MACE-MPA-0 (machine-learned potential) gives Ba4N2HBr (R-3m) a cell volume per atom of 27.4 Å³ per atom.
r²SCAN gives LaTe2 (C2/m) (-0.75% uniaxial strain along [100]) a cell volume per atom of 37.4 Å³ per atom. In experiments on unstrained LaTe2 (P4/nmm), the volume is 31.74 Å³/atom (diffraction).
OFR2 predicts that AlB2-type TiB2 (P6/mmm) has a cell volume per atom of 8.5 Å³ per atom. When it is measured, the volume is 8.55 Å³/atom (diffraction).
MACE-MPA-0 (machine-learned potential) gives Heusler HfCo2Ga a cell volume per atom of 13.5 Å³ per atom.